Calculated properties

Compound	Symmetry	Case	Functional	Remark	Result	experiment
SrPbHf2O6	Amm2	-	r²SCAN0	-	calculated widest gap near the Fermi level 5.745 eV; calculated gap between filled and empty levels 5.745 eV	-
Cs2GeF2Cl4	I4/mmm, No. 139	substitutional Ga impurity at the Ge site, 1 out of 4	r²SCAN+rVV10	-	calculated widest gap near the Fermi level 3.295 eV; calculated gap between filled and empty levels 0.000 eV	-
Ag3AsS4	Pmn2_1, No. 31	substitutional Ir impurity at the As site, 1 out of 4	evGW0@PBEsol	doubtful	calculated widest gap near the Fermi level 0.692 eV; calculated gap between filled and empty levels 0.692 eV	-
Rb2TaSCl5	I4mm, No. 107	-	GW (G0W0@r²SCAN)	-	calculated widest gap near the Fermi level 4.556 eV; calculated gap between filled and empty levels 4.556 eV	-
Ba2SrV2O8	R-3m	-	HSE06	-	calculated widest gap near the Fermi level 5.333 eV; calculated gap between filled and empty levels 5.333 eV	-
Ba2YAuO6	Fm-3m	-	HISS	-	calculated widest gap near the Fermi level 4.248 eV; calculated gap between filled and empty levels 4.248 eV	-
In6GaAs7	I-4m2, No. 119	-	HSE06	-	calculated widest gap near the Fermi level 0.415 eV; calculated gap between filled and empty levels 0.415 eV	-
MoOCl3	C2, No. 5	-	HSE06	doubtful	calculated widest gap near the Fermi level 1.754 eV	-
monoclinic ZnP2	-	substitutional Pb impurity at the Zn site (site 1 of 2), 1 out of 16	sX-LDA	-	calculated widest gap near the Fermi level 0.447 eV; calculated gap between filled and empty levels 0.419 eV	undoped ZnP2 (beta, monoclinic, P21/c): band gap = 1.6 eV (exciton optical spectroscopy)
Mg3CdSn2O8	Imm2, No. 44	substitutional N impurity at the O site (next to 1 Cd, 2 Mg and 1 Sn), 1 out of 16	DD-PBE0	doubtful: the run may have ended in a false, metastable or unconverged electronic or spin state	calculated widest gap near the Fermi level 0.990 eV; calculated gap between filled and empty levels 0.000 eV; largest spin moment on one atom 0.596 μB	-
AgP3O8	C2/m, No. 12	substitutional Pt impurity at the Ag site, 1 out of 4	HSE06	-	calculated widest gap near the Fermi level 2.383 eV; calculated gap between filled and empty levels 2.383 eV; net spin moment of the cell 1 μB	-
Si8CGe7	Cm	Sb substituting for Si (site 6 of 6), 1 in 24	HSE06	-	calculated widest gap near the Fermi level 0.493 eV; calculated gap between filled and empty levels 0.000 eV	-